Simulation summary

CHGNet 0.3.0 (machine-learned potential) gives cubic Co4CdCaO8 (F-43m, No. 216) a shear modulus (Hill average) of 21.42 GPa, a Young's modulus (Hill average) of 59.38 GPa, an elastic constant C11 of 99.88 GPa, an elastic constant C12 of 80.64 GPa, an elastic constant C44 of 36.30 GPa and a Poisson's ratio (Hill average) of 0.386.

PET-OMat-S+D3(BJ) (machine-learned potential) predicts that trigonal Al4TeSe2S (P3m1, No. 156) has a shear modulus (Hill average) of 17.72 GPa, a Young's modulus (Hill average) of 44.24 GPa, an elastic constant C11 of 88.83 GPa, an elastic constant C12 of 20.98 GPa, an elastic constant C13 of 10.13 GPa and an elastic constant C33 of 34.25 GPa.

GFN1-xTB (tight binding) gives 4H-Si a shear modulus (Hill average) of 45.63 GPa, a Young's modulus (Hill average) of 115.8 GPa, an elastic constant C11 of 150.6 GPa, an elastic constant C12 of 55.63 GPa, an elastic constant C13 of 43.02 GPa and an elastic constant C33 of 166.4 GPa. Measurements on Si (Fd-3m) find a shear modulus of 65.97 GPa (298 K) and a Young's modulus of 170 GPa (single crystal, bulk value).

MACE-MPA-0 (machine-learned potential) predicts that cubic NiMnS2 (Fd-3m, No. 227) has a shear modulus (Hill average) of 38.55 GPa, a Young's modulus (Hill average) of 99.70 GPa, a highest zone-centre vibration of the computed cell of 245.0 cm⁻¹ and an energy relative to the R-3m order of -5.616 meV/atom.

SevenNet-l3i5 (machine-learned potential) gives FePt5 (P-3m1) a shear modulus (Hill average) of 68.47 GPa, a Young's modulus (Hill average) of 184.9 GPa, an elastic constant C11 of 363.1 GPa, an elastic constant C12 of 188.3 GPa, an elastic constant C13 of 121.5 GPa and an elastic constant C33 of 290.1 GPa.

MACE-MPA-0 (machine-learned potential) predicts that orthorhombic CoCaSO (Cmcm, No. 63) has a shear modulus (Hill average) of 26.74 GPa and a Young's modulus (Hill average) of 71.85 GPa.

PET-OMat-S (machine-learned potential) gives tetragonal AuNaSe (P4/nmm, No. 129) a shear modulus (Hill average) of 9.16 GPa, a Young's modulus (Hill average) of 25.36 GPa, an elastic constant C11 of 44.25 GPa, an elastic constant C12 of 37.83 GPa, an elastic constant C13 of 27.14 GPa and an elastic constant C33 of 55.91 GPa.

PET-OMat-S (machine-learned potential) gives TaPt2Si3 (Pmc21) a shear modulus (Hill average) of 78.51 GPa, a Young's modulus (Hill average) of 204.3 GPa, a Poisson's ratio (Hill average) of 0.301, a longitudinal speed of sound in a polycrystal of 4.863 km/s, a transverse speed of sound in a polycrystal of 2.595 km/s and an elastic Debye temperature of 345.7 K.

PET-OMat-S (machine-learned potential) predicts that trigonal GaIn2As3 (P3m1, No. 156) has a shear modulus (Hill average) of 27.47 GPa, a Young's modulus (Hill average) of 69.97 GPa, an elastic constant C11 of 92.26 GPa, an elastic constant C12 of 33.41 GPa, an elastic constant C13 of 27.74 GPa and an elastic constant C33 of 101.5 GPa.

PET-MAD-S 1.6 (machine-learned potential) predicts that TlCdI3 (Cmcm) has a shear modulus (Hill average) of 8.54 GPa, a Young's modulus (Hill average) of 22.39 GPa, a Poisson's ratio (Hill average) of 0.311, a longitudinal speed of sound in a polycrystal of 2.236 km/s, a transverse speed of sound in a polycrystal of 1.172 km/s and an elastic Debye temperature of 116.8 K.

PET-OMat-S (machine-learned potential) predicts that FeCoPtNi (Pmmm) has a shear modulus (Hill average) of 96.45 GPa and a Young's modulus (Hill average) of 245.1 GPa.

r²SCAN predicts that orthorhombic BaH2 has a shear modulus (Hill average) of 18.24 GPa, a Young's modulus (Hill average) of 45.86 GPa, a Poisson's ratio (Hill average) of 0.257, a longitudinal speed of sound in a polycrystal of 3.652 km/s and a transverse speed of sound in a polycrystal of 2.087 km/s.

PBEsol predicts that BeTe (F-43m) has a shear modulus (Hill average) of 41.33 GPa, a Young's modulus (Hill average) of 101.2 GPa and an energy relative to the wurtzite structure of -4.82 meV/atom.

MACE-MPA-0 (machine-learned potential) predicts that rock-salt ZrN has a shear modulus (Hill average) of 127.1 GPa, a Young's modulus (Hill average) of 326.0 GPa, an elastic constant C11 of 482.8 GPa, an elastic constant C12 of 133.6 GPa, an elastic constant C44 of 102.5 GPa and a Poisson's ratio (Hill average) of 0.283. When it is measured, the shear modulus is 159 GPa (NaCl type), the Young's modulus is 510 GPa (fcc), the C11 is 471 GPa (295 K, neutron scattering), the C12 is 88 GPa (295 K, neutron scattering), the C44 is 138 GPa (295 K, neutron scattering) and the Poisson's ratio is 0.25.

SevenNet-l3i5 (machine-learned potential) gives SnSiO4 (F-43m) (on the lattice of TiSiO4) a shear modulus (Hill average) of 7.36 GPa, a Young's modulus (Hill average) of 21.71 GPa, an elastic constant C11 of 150.0 GPa, an elastic constant C12 of 145.5 GPa and an elastic constant C44 of 15.32 GPa.

PBEsol gives trigonal Al2InAs3 (P3m1, No. 156) (same cell size and shape as InAl2Sb3) a shear modulus (Hill average) of 25.40 GPa, a Young's modulus (Hill average) of 51.82 GPa, an elastic constant C11 of 52.77 GPa, an elastic constant C12 of 2.01 GPa, an elastic constant C13 of -1.21 GPa and an elastic constant C33 of 57.23 GPa.